Calculated properties

r²SCAN gives SrCoSbO$_5$ (P2$_1$/c) a net magnetization of 0.00 μB per atom.
r²SCAN gives La$_4$In(121) surface (I4/m) a surface formation energy of 0.75 J/m².
r²SCAN+rVV10 gives Rb3ErF6 (Fm-3m) a ΔH$_f$ of -3.56 eV atom⁻¹.
r²SCAN+rVV10 predicts that Tl$_8$S$_3$I$_2$(110) surface (C2/m) has a surface formation energy of 0.23 J/m².
r²SCAN predicts that Mn$_6$CoRu (P4/mmm) has a D$_{calc}$ of 7.51 g cm⁻³, an energy above the lowest-energy combination of other phases of 29 meV/atom, an atomisation energy per atom of 3.93 eV atom⁻¹ and a total density of states (TDOS) at E$_F$ of 0.42 per eV per atom.
r²SCAN gives Ba$_2$H$_3$I (P$\bar{3}$m1) a ΔH$_f$ of -1.06 eV atom⁻¹.
r²SCAN gives La3Pd4Zn4 (Immm) a D$_{calc}$ of 8.14 g cm⁻³, an energy above the lowest-energy combination of other phases of -10 meV/atom, an atomisation energy per atom of 3.82 eV atom⁻¹ and a total density of states (TDOS) at E$_F$ of 0.49 per eV per atom.
the RPA on a second structure type (on r²SCAN's orbitals) gives half-Heusler ZrPtPb a RPA relative energy of the ZrBeSi-type structure of 264 meV/atom and an unsigned energy difference vs. the ZrBeSi-type structure (RPA) of 264 meV/atom.
r²SCAN predicts that the (111) surface of rock-salt MnTe (Fm-3m) has a surface formation energy of 0.32 J/m².
r²SCAN gives Ag$_2$AlBS$_4$ (I$\bar{4}$) a D$_{calc}$ of 4.25 g cm⁻³, an energy above the lowest-energy combination of other phases of 28 meV/atom and an atomisation energy per atom of 4.03 eV atom⁻¹.
r²SCAN+U predicts that Li2Ni3F8 (C2/m) has a shear modulus of 23 GPa and a Young's modulus (Y) of 62 GPa.
Experimentally, P4S5 (P21/m) has a volume of 23.20 Å³/atom (diffraction). r²SCAN+D4 gives P4S5 (P21/m) a V/N of 23.2 Å³/atom.
r²SCAN gives Nb$_3$In$_2$C (P4$_1$32) a D$_{calc}$ of 8.79 g cm⁻³, an energy above the lowest-energy combination of other phases of 116 meV/atom, an atomisation energy per atom of 5.56 eV atom⁻¹ and a total density of states (TDOS) at E$_F$ of 0.31 per eV per atom.
In experiments on CaMoO3 (Pnma), the volume is 11.84 Å³/atom (diffraction). r²SCAN+U+rVV10 gives CaMoO3 (Pnma) a V/N of 11.9 Å³/atom.
r²SCAN gives Y$_{12}$Al$_3$O$_5$ (Ia$\bar{3}$d) (remark: the magnetic order is undecided) a net magnetization of 0.12 μB per atom.
HSE gives Li$_2$SnCl$_6$ (P$\bar{3}$1m) a calculated band-gap energy of 3.40 eV.
r²SCAN+U gives La$_3$AlO$_6$ (Cmc2$_1$) a shear modulus of 49 GPa and a Young's modulus (Y) of 130 GPa.
DFT (r²SCAN+U) predicts that Sr3Fe2O5 (Immm) (start: r²SCAN+U) has a Hubbard-corrected r2SCAN band gap underlying one-shot GW of 1.35 eV.
r²SCAN predicts that SrRh$_2$H$_7$ (Cmmm) has a D$_{calc}$ of 5.66 g cm⁻³, an energy above the lowest-energy combination of other phases of 14 meV/atom, an atomisation energy per atom of 3.27 eV atom⁻¹ and a total density of states (TDOS) at E$_F$ of 0.07 per eV per atom.
Experimentally, LiMnVO4 (Cmcm) has a volume of 11.45 Å³/atom (297 K, diffraction). r²SCAN+U gives LiMnVO$_4$ (Cmcm) a V/N of 11.3 Å³/atom.
r²SCAN predicts that LaCoSi$_3$ (I4mm) has a D$_{calc}$ of 5.60 g cm⁻³, an energy above the lowest-energy combination of other phases of -5 meV/atom, an atomisation energy per atom of 5.15 eV atom⁻¹ and a total density of states (TDOS) at E$_F$ of 0.37 per eV per atom.
r²SCAN+U gives NiAsO$_3$ (R3) a maximum local magnetic moment of 1.70 μ_B, a spontaneous magnetization of 0.00 T and an E(lowest non-FM order) − E(FM) of -1 meV per magnetic atom.
r²SCAN predicts that MgZr(BO3)2 (R-3) has a ΔH$_f$ of -3.04 eV atom⁻¹.
r²SCAN gives the (01-12) face of NdCo12B6 (R-3m) a work function φ of 4.66 eV.